Calculated properties

With rev-vdW-DF2, we obtain for HfSSe (space group C2/m) a direction-averaged hole mass mh (harmonic mean) of 0.303 mₑ. Calculations on MnCoNi₆ (space group P4/mmm, tetragonal) ((001) plane strained biaxially by +1.6%) with AM05 (remark: doubtful: it includes the strain energy of another functional's geometry) yield a strain-induced change in total energy of 5.969 meV per atom. Calculations on Pb2ZrSnSe6 (space group Cm) (+1.5% shear strain between [100] and [010]) with GGA-PBEsol yield a direction-averaged hole mass mh (harmonic mean) of 0.815 mₑ, a strain-induced change in total energy of 0.232 meV per atom and a stress in shear of 0.161 GPa. With GGA-PBEsol, we obtain for NiBi₂SiO₆ (space group R3, rhombohedral) a mean nearest-neighbour (NN) spacing of 1.943 Å, a unit-cell parameter a of 5.416 Å, a length of lattice vector c of 13.14 Å and a ⟨dNN⟩ (Si site, 6-fold coordination) of 1.819 Å. Calculations on In6N5P (space group Cm) with PET-OMat-S (machine-learned potential) (remark: without LO-TO splitting) yield an ω_max(Γ) of 540 cm^-1. With HSE06+D3(BJ), we obtain for Au₂Sb (space group Fd-3m, cubic) a theoretical VBM–CBM gap of 0.00 eV. With GGA-PBE, we obtain for ScAlGa6O12 (space group P1) a unit-cell parameter a of 6.210 Å, a b lattice parameter of 6.387 Å, a length of lattice vector c of 6.705 Å, a ρ_calc of 5.107 g/cm3, a mean nearest-neighbour (NN) spacing of 1.881 Å and a shortest Ga–X distance (X in the first shell) of 1.863 Å. With PBE+D3(BJ), we obtain for Mo₃WS₈ (space group Imm2, orthorhombic) (+0.5% [100] uniaxial strain) (remark: doubtful) a me* of 0.58 mₑ. With PET-OMAD-S (machine-learned potential), we obtain for Sb₄SeS (space group P3m1, trigonal) (remark: doubtful: it includes the strain energy of another functional's geometry) a heat of formation of -0.11 eV atom⁻¹. Calculations on YAuOTe (space group P3m1, trigonal) with GGA-PBE yield a V/N of 23.4 Å^3/atom. With SevenNet-l3i5 (machine-learned potential), we obtain for Li₄CaN₂ (space group I4₁/amd, tetragonal) ((001) plane strained biaxially by -2.4%) a V/N of 12.6 Å^3/atom. With MACE-MPA-0 (machine-learned potential), we obtain for Ta₃Nb₅N₈ (space group P3m1, trigonal) a modulus of rigidity (Hill average) of 173.4 GPa, a VRH Young's modulus of 455.3 GPa, a C11 of 665.1 GPa, a C12 of 279.1 GPa, a C13 of 242.8 GPa and a C33 of 791.2 GPa. Calculations on Ge₂CO₂ (space group I-4m2, tetragonal) ((001) plane strained biaxially by +0.5%) with PBE+D3 yield a theoretical direct band gap of 1.344 eV. Calculations on Al₂PAs (space group R3m, rhombohedral) with MACE-MPA-0+D3(BJ) (machine-learned potential) yield a modulus of rigidity (Hill average) of 38.14 GPa, a VRH Young's modulus of 101.1 GPa and a relative energy vs. the P3m1 polymorph of -0.91 meV per atom. Calculations on Ca₂TiSiO₆ (space group P4/mmm, tetragonal) (-1.5% [001] uniaxial strain) with MACE-MPA-0 (machine-learned potential) yield a V/N of 10.4 Å^3/atom. In the lab, unstrained Ca2TiSiO6 (Fm-3m) shows a volume of 10.17 Å³/atom (diffraction). Calculations on Cu₃Ni (space group I4/mmm, tetragonal) (+2% [100] uniaxial strain) with PET-MAD-S 1.6 (machine-learned potential) yield a strain-induced change in total energy of 1.572 meV per atom and a σ_uniaxial (tensile > 0) of 2.347 GPa. Calculations on Ti₂PdNiSi₂ (space group P2₁/m, monoclinic) with GGA-PBE yield a V/N of 14.1 Å^3/atom. With GGA-PBEsol, we obtain for RbC₈ (space group P6/mmm, hexagonal) ((0001) plane strained biaxially by -1.5%) a strain-induced change in total energy of 12.77 meV per atom and a mean in-plane stress σ∥ (positive = tensile) of -10.65 GPa. With PET-OMAD-S (machine-learned potential), we obtain for WNbMo₂ (space group P2/m, monoclinic) a V/N of 15.9 Å^3/atom. With CHGNet 0.3.0 (machine-learned potential), we obtain for Y₃AlO₆ (space group R3, rhombohedral) ((0001) plane strained biaxially by -0.8%) a V/N of 12.8 Å^3/atom. Calculations on MgGeO₃ (space group R32, rhombohedral) ((0001) plane strained biaxially by +2.4%) with rigid-ion Morse (force field) yield a strain-induced change in total energy of 13.52 meV per atom and a mean in-plane stress σ∥ (positive = tensile) of 8.858 GPa. With MACE-MPA-0 (machine-learned potential), we obtain for SnMoTe₄ (space group P2/m, monoclinic) (remark: doubtful: it includes the strain energy of another functional's geometry) a heat of formation of -0.11 eV atom⁻¹. With r2SCAN+rVV10, we obtain for Mg₂Sn₃S₄Se (space group Imm2, orthorhombic) a theoretical VBM–CBM gap of 0.16 eV. With r²SCAN, we obtain for LiTaNCl (space group P-6m2, hexagonal) (remark: doubtful: it includes the strain energy of another functional's geometry) a heat of formation of -0.85 eV atom⁻¹. Calculations on Sr₃HfZr₂O₉ (space group P4/mmm, tetragonal) with DFT-LDA (remark: doubtful: it includes the strain energy of another functional's geometry) yield a heat of formation of -3.79 eV atom⁻¹. Calculations on Ba₂SrTi₃O₉ (space group Pm, monoclinic) with MACE-MPA-0+D3(BJ) (machine-learned potential) (remark: without LO-TO splitting) yield an ω_max(Γ) of 804 cm^-1. With GGA-PBE, we obtain for rorisite (CaFCl) (space group P4/nmm) a V/N of 17.7 Å^3/atom. Experimentally, CaFCl (P4/nmm) has a volume of 17.23 Å³/atom (diffraction). Calculations on BaAlSn (space group P-6m2, hexagonal) with GGA-PBEsol yield an elastic Debye temperature θD of 255.8 K. With r²SCAN, we obtain for Gd2SiWO8 (space group I-4) a highest spin moment of any atom of 6.753 Bohr magnetons. With GGA-PBEsol, we obtain for CoPdFe (space group P-3m1) a ρ_calc of 9.927 g/cm3, a mean nearest-neighbour (NN) spacing of 2.520 Å, a unit-cell parameter a of 2.625 Å, a length of lattice vector c of 12.40 Å and a ⟨dNN⟩ (Fe site, 12-fold coordination) of 2.574 Å. Calculations on ScIn₂GaN₄ (space group Cmmm, orthorhombic) ((001) plane strained biaxially by +1.2%) with GGA-PBE yield a d_max from In to its first coordination shell of 2.321 Å and an out-of-plane strain ε⊥ for the (001) orientation of -1.035 %. With PBE+U, we obtain for Rb₄CdNi₃F₁₂ (space group R-3m, rhombohedral) a heat of formation of -2.66 eV atom⁻¹.